DFT (LDA) gives cubic perovskite barium titanium oxide (under 4 GPa pressure) a lowest optical phonon at the zone centre (negative if imaginary) of -91.49 cm⁻¹. DFT (LDA) predicts that AlGaSe₃ (space group R-3, no. 148) (remark: without LO-TO splitting) has a top optical phonon of 322 cm-1. GLLB-SC predicts that GeN₂OSi (space group P2₁, no. 4) (+1.5% equibiaxial strain in (100)) has a mean electron mass of 0.43 m_e. DFT-r2SCAN gives LaIn3 (space group Pm-3m) a volume of 27.0 Å³/atom. DFT-PBE predicts that KNaLi2Se2 (space group P4mm) (-2% biaxial strain in the (001) plane) (remark: without LO-TO splitting) has a top optical phonon of 388 cm-1. DFT-HSE06 gives hafnium orthosilicate (space group P-6m2, no. 187) a theoretical smallest direct gap of 6.321 eV. DFT-PBEsol gives nickel indium sulfide thiospinel a net moment of 0.19 μB/atom. DFT-PBE gives Li4Tl2CTe (space group R-3m) an energy of formation of 0.14 eV/atom. PW91 gives Ga (space group Cmce) (+1% uniaxial strain along [010]) a theoretical band gap of 0.00 eV. When unstrained Ga (Cmce) is measured, the band gap is 0 eV (a metal, no gap). DFT (LDA) gives Zn4S3Se (space group Pm) (-0.75% uniaxial strain along [001]) a hole mass (harmonic mean over directions) of 0.415 m_e, an energy relative to the unstrained cell of 0.282 meV/atom and a uniaxial stress, positive in tension of -0.627 GPa. SevenNet-l3i5 (machine-learned potential) predicts that Pb2HfTiO6 (space group Fm-3m) has an energy of formation of -2.42 eV/atom. DFT-r2SCAN predicts that B2 RuAl (space group Pm-3m) (remark: without LO-TO splitting) has a top optical phonon of 324 cm-1. DFT-r2SCAN predicts that Co₄InTl (space group P-6m2, no. 187) (under 6 GPa pressure) has a theoretical band gap of 0.00 eV. DFT-PBE gives magnesium germanium nitride (space group P2₁/c, no. 14) ((010)-plane biaxial strain: +2%, cell clamped out of plane) a hole mass (harmonic mean over directions) of 0.851 m_e, an energy relative to the unstrained cell of 8.603 meV/atom and a mean in-plane stress, positive in tension of 5.122 GPa. DFT-PBE gives Ge₂Se₂SnTe (space group P3m1, no. 156) (+1.5% [11-20] uniaxial strain) a mean transverse strain of -0.487 %. r2SCANh predicts that hafnium nitride chloride (space group R-3m, no. 166) has a theoretical band gap of 3.18 eV. As measured, HfNCl (R-3m) has a band gap of 3.5 eV (β, indirect, approximate). MACE-MPA-0+D3(BJ) (machine-learned potential) predicts that O₆PbSnTi₂ (space group P4/mmm, no. 123) has an elastic constant C44 of 92.02 GPa, a Poisson's ratio (Hill average) of 0.293, a longitudinal speed of sound in a polycrystal of 6.704 km/s, a transverse speed of sound in a polycrystal of 3.626 km/s and an elastic Debye temperature of 523.4 K. CHGNet 0.3.0 (machine-learned potential) predicts that hexagonal diamond Si (space group P63/mmc) (+1.2% uniaxial strain along [1-100]) (remark: without LO-TO splitting) has a top optical phonon of 398 cm-1. In experiments on unstrained Si (4-layer polytype, P63/mmc), the highest zone-centre phonon is 516 cm⁻¹ (powder, Raman at room temperature). DFT-PBEsol predicts that t-hafnium dioxide (-0.8% [100] uniaxial strain) has an energy relative to the unstrained cell of 0.524 meV/atom and a uniaxial stress, positive in tension of -1.921 GPa. DFT-PBEsol gives HgSe₃Te₂Zn₄ (space group R3m, no. 160) an energy of formation of -0.45 eV/atom. PBE+D3(BJ) gives O₃S₃W₂ (space group Cmm2, no. 35) a lattice constant a of 7.182 Å, a lattice constant b of 9.083 Å, a density of 4.733 g/cm³, a mean distance to the nearest neighbour of 1.986 Å and a longest distance from W to its first shell of neighbours of 2.354 Å. SCAN gives O₆RuSr₂Ta (space group P4/mmm, no. 123) (+0.8% equibiaxial strain in (001)) a net moment of 0.10 μB/atom. DFT-PBEsol predicts that Mg2CdZnS4 (space group C2/m) (remark: doubtful) has a mean electron mass of 0.28 m_e. PET-MAD-S 1.6 (machine-learned potential) gives hafnium mononitride (space group F-43m, no. 216) (-1% equibiaxial strain in (110)) an energy relative to the unstrained cell of 2.125 meV/atom and a mean in-plane stress, positive in tension of -2.587 GPa. DFT (LDA) predicts that silver aluminum oxide (space group R-3m, no. 166) has a volume of 10.1 Å³/atom. In the lab, AgAlO2 (P63/mmc) shows a volume of 11.09 Å³/atom (diffraction). optB88-vdW predicts that a sheet of copper aluminum telluride (uniaxial strain of +6% in the sheet plane, transverse to the shortest primitive vector, no Poisson relaxation) has a hole mass (harmonic mean over directions) of 0.414 m_e, an energy relative to the unstrained cell of 22.70 meV/atom and a uniaxial stress, positive in tension of 2.741 N/m. DFT-PBEsol predicts that Mg₂SSe (space group P3m1, no. 156) has a volume of 24.3 Å³/atom. DFT-PBEsol predicts that zirconium(IV) sulfide (space group P4₂/nmc, no. 137) (remark: doubtful) has a mean electronic relative permittivity of 15.35. When ZrS2 (P-3m1) is measured, the electronic permittivity is 9.23 (in the basal plane, infrared reflectivity). SevenNet-0 (machine-learned potential) gives Co₂FeMn (space group P4mm, no. 99) an elastic constant C44 of 167.3 GPa, a Poisson's ratio (Hill average) of 0.380, a longitudinal speed of sound in a polycrystal of 7.552 km/s, a transverse speed of sound in a polycrystal of 3.325 km/s and an elastic Debye temperature of 511.7 K. revPBE gives CsCl-type ruthenium monosilicide a bulk modulus of 234 GPa. DFT-PBEsol predicts that InN₄Sc₃ (space group Pmmm, no. 47) has an elastic Debye temperature of 728.2 K. DFT-r2SCAN gives As₂NbP₂W (space group Cm, no. 8) (ε = +3% along [001], all other strain components zero) a mean distance to the nearest neighbour of 2.538 Å, a shortest distance from Nb to its first shell of neighbours of 2.618 Å and a longest distance from Nb to its first shell of neighbours of 3.325 Å.